Computed values

Task: estimate the DFT (PBEsol) result for HfTi5Si6 (Pmmm) (at 20 GPa).
Answer: cell volume per atom 13.1 Å3/atom

Task: estimate the DFT (r2SCAN) result for TiW$_{3}$Si$_{8}$ (Immm, No. 71).
Answer: cell volume per atom 13.5 Å3/atom

Task: estimate the DFT (PBEsol) result for TaNbCo$_{6}$ (P4/mmm, No. 123) (+2% [100] uniaxial strain).
Answer: cell volume per atom 11.6 Å3/atom

Q: What does PBE+U give for Eu$_{3}$Pd$_{6}$Sn$_{5}$ (Pmmn, No. 59)?
A: The cell volume per atom is 22.4 Å3/atom.

Task: estimate the DFT (PBE) result for Ag$_{2}$Cu$_{3}$AuSn$_{2}$ (Pm, No. 6) (under biaxial strain of -1% in the (001) plane).
Answer: cell volume per atom 16.9 Å3/atom

Task: estimate the SevenNet-l3i5+D3(BJ) (machine-learned potential) result for Pb2HfZrO6 (P4mm).
Answer: cell volume per atom 14.6 Å3/atom

Task: estimate the DFT (PBE) result for BaAl$_{2}$SnO$_{6}$ (R3, No. 146).
Answer: cell volume per atom 11.7 Å3/atom

Q: What does DFT (PBEsol) give for InBGaAl2As5 (R3m)?
A: The cell volume per atom is 22.0 Å3/atom.

Q: What does PET-OMAD-S+D3(BJ) (machine-learned potential) give for Sc2GaAl3N6 (Cm) (-2% biaxial strain in the (100) plane)?
A: The cell volume per atom is 9.0 Å3/atom.

Task: estimate the DFT (PBEsol) result for Fe$_{2}$OS (P$\bar{6}$m2, No. 187) (at 10 GPa).
Answer: cell volume per atom 9.8 Å3/atom

Q: What does DFT (r2SCAN) give for AlGaMgO4 (R3m) (at 3 GPa)?
A: The cell volume per atom is 10.1 Å3/atom.

Task: estimate the GFN1-xTB (tight binding) result for InGaAl2NAs3 (Amm2, no. 38) (remark: doubtful: it relaxed to a cell whose proportions differ from the given one's by over 8%).
Answer: cell volume per atom 19.5 Å3/atom

Q: What does PET-MAD-S 1.6 (machine-learned potential) give for SiGe$_{5}$N$_{8}$ (Pm, No. 6) (-1.5% [010] uniaxial strain)?
A: The cell volume per atom is 11.9 Å3/atom.

Q: What does GFN1-xTB (tight binding) give for NaCl-type gallium(III) nitride?
A: The cell volume per atom is 11.0 Å3/atom.
In experiments on GaN (P63mc), the volume is 11.52 Å³/atom (diffraction).

Q: What does DFT (r2SCAN) give for delafossite silver aluminum oxide (R$\bar{3}$m, No. 166)?
A: The cell volume per atom is 10.4 Å3/atom.
When AgAlO2 (P63/mmc) is measured, the volume is 11.09 Å³/atom (diffraction).

Q: What does DFT (PBEsol) give for β-tin(II) sulfide (under biaxial strain of -1.5% in the (100) plane)?
A: The cell volume per atom is 22.5 Å3/atom.
In the lab, unstrained SnS (Pnma) shows a volume of 24.19 Å³/atom (diffraction).